| compound | space group | case | method | remark | highest Γ-point phonon frequency [cm^-1] | observed |
|---|---|---|---|---|---|---|
| MoSSe | - | ultrathin sheet | PBE | without LO-TO splitting | 426 | - |
| ZrSe₂ | - | ultrathin sheet, uniaxially strained by +2.4% along a shortest lattice vector, transverse dimensions unchanged | GFN1-xTB (tight binding) | without LO-TO splitting | 200 | - |
| wurtzite ZnO | P63mc | +1.6% uniaxial strain along [1-100], other dimensions held | r²SCAN+D3(BJ)-ATM | without LO-TO splitting | 538 | ZnO (P63mc): highest zone-centre phonon 552 cm⁻¹ (the silent B1 mode, at 10 K, by inelastic neutron scattering, on a single crystal) |
| KBr | Pm3̄m | at the lattice parameters of TlBr | r2SCAN | without LO-TO splitting | 89 | KBr (Fm-3m): highest zone-centre phonon 115 cm⁻¹ (film, far-infrared transmission) |